Computed values

Calculations on hexagonal Mg₂ZnO₃ [P6̄m2, hexagonal] (biaxial ε∥ = -0.5%, (0001) plane) with HSE06@PBE yield a calculated E_gap of 3.75 eV.
With r²SCAN+rVV10, we obtain for trigonal MoSn₄S₁₀ [P3̄m1, trigonal] (remark: doubtful: the average over energy may be far from the value at the Fermi level itself, and can even change the other way) a near-Fermi-level density of states (DOS, window half-width ≈ 0.4 eV) of 0.205 states/eV per atom.
With PET-MAD-S 1.6 (machine-learned potential), we obtain for orthorhombic CaZn₂PSb [Pmmm, orthorhombic] a mean atomic volume of 22.7 A^3/atom.
With r²SCAN, we obtain for tetragonal Ge₉Si [I4̄m2, tetragonal] ([001]–[100] shear strain: +3.6%) a calculated E_gap of 0.15 eV.
With Stillinger-Weber (force field), we obtain for a nanosheet of MoTe₂ (+4% in-plane biaxial strain) (remark: without LO-TO splitting) a maximum zone-center phonon frequency (no LO-TO splitting) of 333 1/cm.
Calculations on rhombohedral Sc₃InYN₅ [R3m, rhombohedral] with SevenNet-0 (machine-learned potential) yield a B0 of 177 GPa.
Calculations on orthorhombic K₅CoO₄ [Pmn2₁, orthorhombic] with PBE+U yield a highest spin magnetic moment among all atomic sites of 2.940 Bohr magnetons.
Calculations on PtCoNi2Ge2Si2 [Pm] (-1.5% biaxial strain in the (010) plane, other dimensions held) with r²SCAN yield a near-Fermi-level density of states (DOS, window half-width ≈ 0.2 eV) of 0.267 states/eV per atom.
With r²SCAN+D3(BJ), we obtain for InGa3Te4 [P3m1] a calculated E_gap of 0.28 eV.
Calculations on orthorhombic Fe₄Co [Fmmm, orthorhombic] (ε_[100] = -1.5%, uniaxial) with MEAM (force field) yield a mean atomic volume of 11.6 A^3/atom.
Calculations on monoclinic Ge₄SSe₃ [Pm, monoclinic] (ε_[010] = +1%, uniaxial) with rev-vdW-DF2 yield a calculated lowest direct bandgap of 0.937 eV.
Calculations on tetragonal Co₈PN [P4̄2m, tetragonal] with GGA-PBEsol yield a density of 7.696 g/cm^3, a nearest-neighbor distance averaged over all atoms of 1.949 Å, an a of 3.442 Å, a c of 9.409 Å and an average distance from the P site to its 4 nearest neighbors of 2.154 Å.
Calculations on Pt3Ge2 [Cmcm] (+2.4% uniaxial strain along [010], other dimensions held) with GGA-PBEsol yield a nearest-neighbor distance averaged over all atoms of 2.575 Å, a smallest first-neighbour distance of platinum of 2.557 Å and a distance from platinum to the furthest atom in its first coordination sphere of 2.971 Å.
With GGA-PBE, we obtain for monoclinic B₆N₅P [Cm, monoclinic] (biaxial ε∥ = -2.4%, (001) plane) (remark: doubtful) a directional harmonic mean hole mass ⟨1/mh*⟩⁻¹ of 0.310 mₑ.
Calculations on CdTiO2Cl2 [Pmm2] with vdW-DF-cx (remark: doubtful) yield a directional harmonic mean hole mass ⟨1/mh*⟩⁻¹ of 1.278 mₑ.
Calculations on TeSe5 [P1] (-3% uniaxial strain along [001]) with GGA-PBEsol yield a lowest zone-center optical phonon frequency (negative if imaginary) of 56.41 1/cm.
Calculations on orthorhombic AlNbO₄ [Cmmm, orthorhombic] (ε_[001] = +2%, uniaxial) with HSE06@PBE yield a calculated lowest direct bandgap of 3.568 eV.
With GW (G₀W₀@PBE), we obtain for tetragonal CsNaF₂ [P4/mmm, tetragonal] a calculated E_gap of 7.14 eV.
Calculations on cubic Tl₂TeCl₆ [Fm3̄m, cubic] with DFT-LDA yield a mean atomic volume of 25.7 A^3/atom. Measurements on it find a volume of 28.68 Å³/atom (diffraction).
With GGA-PBEsol, we obtain for RbMgBi [P4/nmm] a calculated lowest direct bandgap of 0.423 eV.
Calculations on monoclinic MoSSe [Cm, monoclinic] with PBE+D3(BJ) (remark: doubtful) yield an effective mass of electrons of 0.57 mₑ.
With r²SCAN+rVV10, we obtain for tetragonal MgSn₃O₄ [P4mm, tetragonal] a mean atomic volume of 17.4 A^3/atom.
Calculations on orthorhombic WMo [Cmmm, orthorhombic] ((100)-plane biaxial strain: +2%, cell clamped out of plane) with GGA-PBEsol yield a lowest zone-center optical phonon frequency (negative if imaginary) of 132.7 1/cm.
With HSE, we obtain for orthorhombic In₅P₂As₃ [Imm2, orthorhombic] (biaxial ε∥ = +1.5%, (010) plane) a calculated lowest direct bandgap of 0.528 eV. In experiments on In5P2As3 (alloy, F-43m), the band gap is 0.79 eV (film, 77 K, photoluminescence).
With GGA-PBE, we obtain for LiAg2Al [P4/mmm] (+1.5% biaxial strain in the (001) plane, other dimensions held) a nearest-neighbor distance averaged over all atoms of 2.778 Å, a smallest first-neighbour distance of lithium of 2.776 Å and a distance from lithium to the furthest atom in its first coordination sphere of 2.776 Å.
Calculations on a nanosheet of WTe₂ with GGA-PBE yield a mean in-plane stiffness (2D Young's modulus) of 86.04 N/m.
With PBEsol+D3(BJ), we obtain for trigonal MgCdHgSe₃ [P3m1, trigonal] (biaxial ε∥ = -0.8%, (112̄0) plane) a directional harmonic mean hole mass ⟨1/mh*⟩⁻¹ of 0.144 mₑ.
Calculations on alpha-CdSO₄ [Pmn2₁, orthorhombic] with GGA-PBE (remark: without LO-TO splitting) yield a maximum zone-center phonon frequency (no LO-TO splitting) of 1096 1/cm.
Calculations on monoclinic CdMnS₂ [Cm, monoclinic] with GGA-PBEsol yield an average distance from the Mn site to its 4 nearest neighbors of 2.392 Å.
With revPBE, we obtain for hexagonal Ta₂NbN₃ [P6̄, hexagonal] (biaxial ε∥ = +1%, (0001) plane) a near-Fermi-level density of states (DOS, window half-width ≈ 0.2 eV) of 0.105 states/eV per atom.
With r²SCAN, we obtain for a sheet of Nb2CO2 a vacuum work function of 5.71 eV.
Calculations on orthorhombic MnFePtPd [Cmmm, orthorhombic] ((001)-plane biaxial strain: +2%, cell clamped out of plane) with SevenNet-0 (machine-learned potential) (remark: doubtful: it relaxed to a cell whose proportions differ from the given one's by over 8%) yield a total energy per atom referenced to zero strain of 17.22 meV per atom and a mean in-plane normal stress in the tension-positive convention of 8.444 GPa.